r²SCAN+SOC run on Ba₂Sr₃Pt in C2/m finished: density of states within about 0.4 eV of the Fermi energy = 0.953 states/eV per atom
PBEsol run on HfSi in Cmcm, in the TiSi lattice finished: bulk resistivity at room temperature = 7.0 uOhm cm
HSE06 run on Al₄CO₄ in Cmc2₁, [001] axis strained uniaxially by +1.5% finished: unit-cell parameter a = 5.715 angstrom, b-axis length = 8.505 angstrom, c-axis length = 9.233 angstrom, mass per unit volume = 2.722 g/cm³, mean NN distance = 1.801 angstrom, minimum first-shell distance around C = 1.905 angstrom [measured: Al4CO4 (Cmc21): a = 5.76, b = 8.537, c = 9.121 Å (diffraction, on the paper's own axes)]
PBEsol run on SrSnS₃ in C2/m finished: softest optical mode frequency at q = 0 (negative if unstable) = -52.28 cm^-1
HISS+SOC run on Ga₄PAsSb₂ in P4̄m2 finished: computed minimum direct band gap = 0.895 eV, hole conductivity effective mass (directional harmonic mean) = 0.129 mₑ
HSE06 run on Ca₂HfZrP₄ in P2/m finished: density of states within about 0.4 eV of the Fermi energy = 0.084 states/eV per atom
PET-MAD-S 1.6 (machine-learned potential) run on LiGaTe2 in R-3m (remark: without LO-TO splitting) finished: highest optical phonon frequency at Γ = 272 cm^-1 [measured: LiGaTe2 (I-42d): highest zone-centre phonon = 340 cm⁻¹ (Raman and infrared spectra)]
PET-OMAD-S (machine-learned potential) run on Nb₃C₂ in R3m (remark: without LO-TO splitting) finished: highest optical phonon frequency at Γ = 656 cm^-1